Calculated properties

RbBr (space group Pm-3m), (110) facet, 22.4 Å film / HSE06@PBE / computed band gap Eg: 5.0 eV; vs experiment: bulk RbBr (Fm-3m): band gap = 7.2 eV
PtPd4Sr (space group Cmmm) / PBEsol / volume: 18 Å^3/atom
Hf5C2N3 (space group C2/m), oxygen-for-nitrogen substitution (O_N) (site 1 of 2), 1 in 9 / PBE / substitutional energy: -1.4 eV
ZnMgSe2 (space group P3m1), neutral zinc monovacancy (V_Zn), 36-atom cell / PBE / avg. 1NN radial relaxation around the defect (+ outward, − inward): 0.059 Å / displacement d_max of the most displaced host atom: 0.185 Å
AlGa2As2Sb (space group Pmn21), (100) facet, 8.2 Å film / LDA / computed band gap Eg: 0.9 eV
InScN2 (space group P4/mmm), (110) facet, 11.5 Å film / PBE / E_surf: 0.9 J/m²
NbPS (space group Immm), (001) facet, 17.8 Å film / PBEsol / DOS within ~0.2 eV of EF: 0.432 states/eV per atom
RuCuAl4 (space group I422), (100) surface, 11.9 Å film / r2SCAN / WF: 4.3 eV
Ni3PtGe2Si2 (space group Amm2) / PBE / a-axis length: 3.360 Å / lattice constant b: 6.523 Å / unit cell dimension c: 9.762 Å
Sc2CN (space group P4/mmm), (110) facet, 4.6 Å film / r2SCAN / DOS within ~0.2 eV of EF: 0.531 states/eV per atom
AlIn2ScO6 (space group R3), neutral indium-on-aluminum antisite (In_Al), 40-atom cell, from the pure elements / PBEsol / defect formation enthalpy ΔHf: 4.0 eV
Au5Li2 (space group C2/m), (110) facet, 8.0 Å film / PW91 (remark: doubtful: it includes the strain energy of another functional's geometry) / E_surf: 0.9 J/m²
TiWO4 (space group Pmn21), (100) facet, 8.5 Å film / PBEsol / WF: 3.5 eV
AlGa2Sb3 (space group P3m1), neutral aluminum monovacancy (V_Al), 24-atom cell / r2SCAN / computed widest band gap in the vicinity of the Fermi level: 0.269 eV / computed highest occupied to lowest unoccupied eigenvalue gap: 0.000 eV
Al4GaP2Sb3 (space group R3m), (11-20) facet, 8.3 Å film / PBE+D3 / ionization potential (IP): 4.8 eV
Li2NaKTe2 (space group Pmma), (110) facet, 4.6 Å film / SevenNet-l3i5 (machine-learned potential) / E_surf: 0.3 J/m²
SnGe3Si2N8 (space group Pm), neutral nitrogen monovacancy (V_N) (site 8 of 8), 28-atom cell, from the pure elements / r2SCAN+D3(BJ)-ATM (remark: doubtful: it includes the strain energy of another functional's geometry) / defect formation enthalpy ΔHf: 4.7 eV
SiC (space group P63/mmc), (10-10) surface, 7.4 Å film / PBE+rVV10L / WF: 6.1 eV; vs experiment: SiC (phase not stated): work function = 4.4 eV
HfS3, As substituting for S (4-fold site) in a sheet, 8.33% As / PBEsol (remark: doubtful) / total spin moment per cell: 0.108 μ_B / largest local spin magnetic moment μ_spin: 0.018 μ_B
α-AlLiO2 (space group R-3m), (11-20) facet, 5.6 Å film / PBE / ionization potential (IP): 5.9 eV
W2Ti (space group Fmmm), (001) facet, 13.3 Å film / PBEsol / mean nearest-neighbour distance: 2.666 Å / vertical distance between the film's topmost and bottommost nuclei: 10.98 Å / shortest interatomic distance: 2.649 Å
Hf4Zr2C5N (space group C2) / MACE-MPA-0 (machine-learned potential) / K0: 285 GPa
Hf2SnS6 (space group C2/m), sheet, 1 layer / LDA / E_vac − E_CBM: 5.8 eV
PdRb2C2 (space group P-3m1), (11-20) facet, 10.7 Å film / PBE / ionization potential (IP): 2.0 eV
Sn2Zn4SiGeN8 (space group P1) / PET-OMAD-S+D3(BJ) (machine-learned potential) / E_form: -0.4 eV/atom
antifluorite PbMg2, (110) facet, 4.9 Å film / r2SCAN / E_vac − E_CBM: 3.3 eV
CuAl2 (space group P-3m1) / WC / DOS within ~0.4 eV of EF: 0.271 states/eV per atom
InS, two-dimensional structure / PBE / ionization potential (IP): 6.4 eV
AlInN2 (space group P3m1) / LDA / volume: 13 Å^3/atom
GaInSeTe (space group Cm), two-dimensional structure, 1 layer / r2SCAN+D3(BJ) (remark: doubtful) / ionization potential (IP): 5.6 eV
MgSn3O4 (space group Amm2), two-dimensional structure, 1 layer / vdW-DF (remark: doubtful) / E_vac − E_CBM: 1.8 eV
zinc-blende GaSb (space group F-43m), (110) facet, 8.6 Å film / LAK / computed band gap Eg: 0.8 eV; vs experiment: bulk GaSb (F-43m): band gap = 0.67 eV (298 K)